Simulation summary

Within PBEsol, Ti2NbSi2 in P4/mbm, tetragonal (+3% axial strain along [110] at fixed cross-section) (remark: without LO-TO splitting) is found to have a highest Γ-point phonon frequency of 460 cm-1. ordered MgS0.8Te0.2 in I-4m2, tetragonal ((001)-plane biaxial strain: +1%) was studied in PBEsol (remark: without LO-TO splitting), where its highest Γ-point phonon frequency equals 372 cm-1. Within WC, Na2ScCl5 in P4/mmm, tetragonal (remark: without LO-TO splitting) is found to have a highest Γ-point phonon frequency of 383 cm-1. Within rVV10, F in Fmmm, orthorhombic (remark: without LO-TO splitting) is found to have a highest Γ-point phonon frequency of 926 cm-1. Ir2MnGa in P4/mmm, tetragonal was studied in HSE06 (remark: without LO-TO splitting), where its highest Γ-point phonon frequency equals 281 cm-1. NaO3 in Imm2, orthorhombic was studied in HSE06 (remark: without LO-TO splitting), where its highest Γ-point phonon frequency equals 1151 cm-1. ordered NaMgAs0.5Sb0.5 in P4mm, tetragonal was studied in PET-MAD-S 1.6 (machine-learned potential) (remark: without LO-TO splitting), where its highest Γ-point phonon frequency equals 297 cm-1. Within r2SCAN, IrPt3Rh4 in R-3m, rhombohedral (under 3 GPa) (remark: without LO-TO splitting) is found to have a highest Γ-point phonon frequency of 236 cm-1. Y4O in Pm-3m, cubic was studied in PBEsol (remark: without LO-TO splitting), where its highest Γ-point phonon frequency equals 276 cm-1. MoSe2 in R-3m, rhombohedral was studied in rVV10 (remark: without LO-TO splitting), where its highest Γ-point phonon frequency equals 280 cm-1. Measurements on MoSe2 (2H, P63/mmc) find a highest zone-centre phonon of 353 cm⁻¹ (few layers, film, 2 layers, 300 K, confocal Raman). Within GFN1-xTB (tight binding), Al4NAs2P in R3m, rhombohedral (remark: without LO-TO splitting) is found to have a highest Γ-point phonon frequency of 545 cm-1. In4NSb3 in Amm2, orthorhombic was studied in r2SCAN (remark: without LO-TO splitting), where its highest Γ-point phonon frequency equals 439 cm-1. Mg3Hg3Se5Te in P3m1, trigonal was studied in PET-OMAD-S (machine-learned potential) (remark: without LO-TO splitting), where its highest Γ-point phonon frequency equals 286 cm-1. WFe3 in Pm-3m, cubic was studied in PBEsol (remark: without LO-TO splitting), where its highest Γ-point phonon frequency equals 269 cm-1. Within LDA+U, BaSrZnWO6 in F-43m (remark: without LO-TO splitting) is found to have a highest Γ-point phonon frequency of 863 cm-1. SbSO in I4/mmm, tetragonal (under uniaxial strain of +1% in the [110] direction) was studied in HSE06 (remark: without LO-TO splitting), where its highest Γ-point phonon frequency equals 540 cm-1.